Computed values

Within GGA-PBEsol, B1 KI is found to have a volume per atom of 43 Å³/atom. As measured, it has a volume of 43.78 Å³/atom (diffraction). Within r²SCAN, MgAgPdAl2 [P-1] is found to have a volume per atom of 17 Å³/atom. Within GGA-PBEsol, SrAgSbSe3 [P2_1/m] is found to have a volume per atom of 26 Å³/atom. Ag4Sc4CdIn3Al4 [Immm] was studied in PET-MAD-S 1.6 (machine-learned potential), where its volume per atom equals 19 Å³/atom. KBaHgSb [F-43m] was studied in GGA-PBEsol, where its volume per atom equals 34 Å³/atom. Within r²SCAN, Sr8Ag [I4/mmm] is found to have a volume per atom of 49 Å³/atom. Within r²SCAN, CdIn4P4Se [R3m] is found to have a volume per atom of 26 Å³/atom. Au5AgZn4 [P4/mmm] was studied in GGA-PBEsol, where its volume per atom equals 16 Å³/atom. Within MEAM (force field), PdNi4 [I4/mmm] is found to have a volume per atom of 12 Å³/atom. Within GGA-PBEsol, Nb3Ag [Fm-3m] is found to have a volume per atom of 17 Å³/atom. Within GGA-PBEsol, Ni2AuIn [P6mm] is found to have a volume per atom of 16 Å³/atom. Within GGA-PBEsol, Na2HgGeS4 [Fmm2] is found to have a volume per atom of 25 Å³/atom. LaGa2 [P6/mmm] was studied in SevenNet-0 (machine-learned potential), where its volume per atom equals 24 Å³/atom. When it is measured, the volume is 23.71 Å³/atom (diffraction). Within GGA-PBEsol, Na2LaYS4 [P2/m] is found to have a volume per atom of 23 Å³/atom. ScPt5Zn4 [P4/mmm] was studied in GGA-PBEsol, where its volume per atom equals 14 Å³/atom. Co3RhCu4Al8 [Imm2] was studied in GGA-PBEsol, where its volume per atom equals 12 Å³/atom. Within r²SCAN+D3(BJ), Nb2VS6 [Cm] is found to have a volume per atom of 19 Å³/atom. InAl2P2Sb [P3m1] was studied in GGA-PBEsol, where its volume per atom equals 24 Å³/atom. Co5NiAl6 [Immm] was studied in HSE06 (remark: doubtful), where its volume per atom equals 12 Å³/atom. Within SevenNet-l3i5 (machine-learned potential), Ca5Ir3S12 [P-62m] is found to have a volume per atom of 21 Å³/atom. WSeS [Cm] was studied in GFN1-xTB (tight binding) (remark: doubtful: it relaxed to a cell whose proportions differ from the given one's by over 8%), where its volume per atom equals 18 Å³/atom. AlPTe2Se2 [P1] was studied in MACE-MPA-0 (machine-learned potential), where its volume per atom equals 31 Å³/atom. Within GGA-PBEsol, HfZrAg [P4/mmm] is found to have a volume per atom of 20 Å³/atom. Within EAM (force field), Au2Cu [Pnma] is found to have a volume per atom of 15 Å³/atom. Ti4Mo3 [C2/m] was studied in PET-MAD-S 1.6 (machine-learned potential), where its volume per atom equals 16 Å³/atom. Mg4Pd6BiSb [C2/m] was studied in MACE-MPA-0 (machine-learned potential), where its volume per atom equals 17 Å³/atom. AgZnCdTlS4 [I-4] was studied in WC, where its volume per atom equals 24 Å³/atom. Within GGA-PBEsol, K2PbMo2O8 [R-3m] is found to have a volume per atom of 17 Å³/atom. Within r²SCAN, BaSrMgHgN [Pmmm] is found to have a volume per atom of 26 Å³/atom. Within GGA-PBEsol, CdHgSe2 [C2/c] is found to have a volume per atom of 26 Å³/atom. Mg4La6BC [C2/m] was studied in r²SCAN, where its volume per atom equals 29 Å³/atom. Within r²SCAN, Ti2In2AgAl3 [Pmmm] is found to have a volume per atom of 17 Å³/atom.